Q: What does GGA-PBEsol give for HfTaGe (space group P4/nmm, No. 129) (P = 7.5 GPa)?
A: The volume per atom is 17.2 Å³/atom.

Task: estimate the GGA-PBEsol result for monoclinic Cu2SiS3 (space group Cc).
Answer: volume per atom 17.0 Å³/atom

Task: estimate the r2SCAN+D3(BJ) result for C₁₀H₄Cl₂N₄S₄ (space group P2₁/c, No. 14).
Answer: volume per atom 13.9 Å³/atom
Experimentally, it has a volume of 14.43 Å³/atom (293 K, diffraction).

Task: estimate the LDA result for Ba₂RuCoO₆ (space group Fm3̄m, No. 225).
Answer: DOS near EF (about ±0.2 eV) 0.887 states/eV per atom, spin polarization P close to the Fermi level 21.56 % and maximum spin magnetic moment on a single atom 2.632 Bohr magnetons

Task: estimate the PBEsol+DMFT result for OsCuO3 (space group R-3).
Answer: long-time d-shell moment in the paramagnet (maximum over sites) 0.837 Bohr magnetons and max. instantaneous d moment 0.976 Bohr magnetons

Task: estimate the SOGGA result for simple hexagonal tin.
Answer: volume per atom 26.3 Å³/atom
In the lab, Sn (I41/amd) shows a volume of 27.06 Å³/atom (298 K, diffraction).

Q: What does GGA-PBEsol give for Ti₅ZnPb₂ (space group I4/mmm, No. 139)?
A: The DOS near EF (about ±0.2 eV) is 1.185 states/eV per atom.

Task: estimate the r²SCAN result for Sr₂UPbO₆ (space group Fm3̄m, No. 225).
Answer: lowest zone-center optical phonon frequency (negative if imaginary) -220.0 1/cm

Task: estimate the r2SCAN+rVV10 result for C₄H₈N₂O₂Se (space group P1̄, No. 2) (uniaxially strained by +3% along [010]).
Answer: hole eff. mass (directional harmonic avg.) 2.858 m₀

Q: What does r²SCAN give for MoCrGaC (space group P-3m1)?
A: The density is 7.919 g/cm^3, the nearest-neighbor distance averaged over all atoms is 2.189 Å, the lattice parameter along the a axis is 2.938 Å, the cell parameter along the c axis is 12.88 Å and the mean Cr-site bond distance (CN = 3) is 1.977 Å.

Task: estimate the SOGGA11-X result for InGa₂Al₃As₆ (space group P3m1, No. 156).
Answer: volume per atom 23.8 Å³/atom

Q: What does SevenNet-l3i5 (machine-learned potential) give for Pd8SeS (space group P-4) (+1.6% uniaxial strain along [100], other dimensions held)?
A: The strain energy is 2.334 meV/atom and the longitudinal stress in uniaxial tension (+) or compression (−) is 2.886 GPa.

Q: What does MACE-MPA-0 (machine-learned potential) give for Na₂SrO₂ (space group P3̄m1, No. 164)?
A: The volume per atom is 15.7 Å³/atom.

Task: estimate the MS-PBEl result for Ti₃Ga (space group I4/mmm, No. 139) (remark: doubtful: it includes the strain energy of another functional's geometry).
Answer: enthalpy of formation -0.34 eV per atom

Q: What does SCAN give for CaPt₃B (space group P4mm, No. 99)?
A: The DOS near EF (about ±0.2 eV) is 0.330 states/eV per atom.

Task: estimate the optB88-vdW result for V₃In (space group Cmcm, No. 63).
Answer: calculated electronic band gap 0.00 eV
When V3In (phase not stated) is measured, the band gap is 0 eV (a metal, no gap).

Q: What does GGA-PBEsol give for Ta₃MgN (space group Cmcm, No. 63)?
A: The Debye temperature (elastic) is 376.4 K.

Task: estimate the GGA-PBEsol result for CsNa2AsSe4 (space group I-42m) (remark: without LO-TO splitting).
Answer: ω_max(Γ) 286 1/cm

Task: estimate the HSE06 result for In₃S₄ (space group Cmmm, No. 65) (in the Sc₃S₄ lattice).
Answer: calculated electronic band gap 0.00 eV

Q: What does HSE12s give for Cr2PdTe6 (space group P-31m) (+1% uniaxial strain along [11-20])?
A: The calculated electronic band gap is 0.00 eV.

Q: What does PBEsol+DMFT give for Mn₂PtCu₈ (space group C2/m, No. 12) (remark: not the ground state)?
A: The long-time d-shell moment in the paramagnet (maximum over sites) is 3.610 Bohr magnetons and the max. instantaneous d moment is 3.735 Bohr magnetons.

Task: estimate the GGA-PBEsol result for Cr₇Ga₃ (space group C2/m, No. 12) (uniaxially strained by +3% along [010]) (remark: doubtful).
Answer: lattice parameter along the a axis 12.73 Å, unit-cell edge length b 4.129 Å, cell parameter along the c axis 5.031 Å, density 7.524 g/cm^3, nearest-neighbor distance averaged over all atoms 2.441 Å and min. Cr–1NN distance 2.370 Å

Q: What does r²SCAN give for Ti₃Co₂Au₃ (space group P6̄2m, No. 189) (P = 2 GPa)?
A: The DOS near EF (about ±0.2 eV) is 0.689 states/eV per atom.

Task: estimate the r2SCAN+D3(BJ) result for C₄H₂₀B₄Cl₂N₂O₆ (space group P1̄, No. 2) (P = 2 GPa).
Answer: volume per atom 8.2 Å³/atom

Task: estimate the HSE06+D3 result for C3F5AuClN (space group P21/m) (remark: doubtful).
Answer: hole eff. mass (directional harmonic avg.) 3.320 m₀

Q: What does BLYP give for MoTiCSi (space group R3m) (at 6 GPa)?
A: The DOS near EF (about ±0.2 eV) is 0.795 states/eV per atom and the mean Fermi velocity ⟨vF⟩ is 3.345 10⁵ m/s.

Q: What does MS-PBEl give for hafnium nitride (HfN) (space group P6₃/mmc, No. 194) (remark: doubtful)?
A: The mean Fermi velocity ⟨vF⟩ is 5.159 10⁵ m/s.

Task: estimate the r2SCAN+SOC result for FePt₂Ni (space group P4/mmm, No. 123) ([110]–[001] shear strain: +4.5%).
Answer: DOS near EF (about ±0.2 eV) 0.595 states/eV per atom, maximum spin magnetic moment on a single atom 3.428 Bohr magnetons and largest magnitude of the atomic orbital moment μL 0.084 Bohr magnetons

Task: estimate the HSE06 result for indium oxide (In₂O₃) (space group Cmcm, No. 63).
Answer: calculated electronic band gap 1.89 eV
Measurements on In2O3 (Ia-3) find a band gap of 2.7 eV (300 K, indirect).

Task: estimate the r²SCAN result for SmIr₃B (space group Pm3̄m, No. 221) (biaxial ε∥ = -1.5%, (001) plane) (remark: doubtful: the cells may be in different spin or electronic states, so their differences needn't come from the stated change).
Answer: DOS near EF (about ±0.2 eV) 1.278 states/eV per atom, spin polarization P close to the Fermi level 60.85 %, maximum spin magnetic moment on a single atom 5.051 Bohr magnetons and strain energy -3.619 meV/atom

Task: estimate the M06-SX result for Ir3PtAl4 (space group P2/m).
Answer: DOS near EF (about ±0.2 eV) 0.231 states/eV per atom

Task: estimate the OFR2 result for BaTl₂O₄ (space group Cmcm, No. 63).
Answer: DOS near EF (about ±0.4 eV) 0.234 states/eV per atom